First-principles data

SrCuSeF (No. 129) / DD-r2SCANH / theoretical E_g: 2.80 eV; vs measured: SrCuSeF (P4/nmm): optical gap 2.8 eV (at an unstated temperature, by optical transmission, on a film)
MnGa2Al6 (No. 189), P-62m ordered phase, 67% dissimilar pairs / DFT (r2SCAN) (remark: not the ground state; doubtful) / enthalpy of formation: 0.08 eV/atom
Ti3VO8 (Immm), -0.75% biaxial strain in the (100) plane / DFT (r2SCAN) / theoretical E_g: 0.31 eV
Ti2PtNiGe2 (No. 160) / DFT (r2SCAN) (remark: doubtful: two programs disagree under PBEsol) / conduction-band effective mass: 2.52 m0
InGa3AsSb3 (No. 156) / r2SCAN-L / enthalpy of formation: -0.21 eV/atom
MnPtPdSn (F-43m), at 4 GPa / DFT (PBEsol) / lattice constant a: 6.291 angstrom / calculated density: 12.68 g/cm³ / average distance from each atom to its closest neighbor: 2.724 angstrom / average of the 8 shortest interatomic distances from the Pd site: 2.724 angstrom
RuGa2 (Fddd), +1% biaxial strain in the (001) plane, other dimensions held / GW (G0W0@r2SCAN) / theoretical E_g: 0.93 eV; vs measured: unstrained RuGa2 (Fddd): band gap 0.36 eV (polycrystal, 95% dense, Arrhenius fit of resistivity above 500 K)
Co3Al2 (No. 166), +0.8% [0001] uniaxial strain / DFT (r2SCAN) / magnetic moment: 0.69 μB per atom
CdSnZn2Te4 (No. 39) / SevenNet-l3i5 (machine-learned potential) / volume per atom: 34.9 A^3/atom
Ti2Ta2Ru2Co3Ni3 (No. 160) / HSE12s / D(E) averaged from about 0.4 eV below to about 0.4 eV above E_F: 0.745 states/eV per atom
RbKLiAs (P21/m) / PET-OMat-S (machine-learned potential) / volume per atom: 33.0 A^3/atom
B2 TiAu (Pm-3m) / DFT (r2SCAN) (remark: doubtful) / D(E) averaged from about 0.2 eV below to about 0.2 eV above E_F: 0.794 states/eV per atom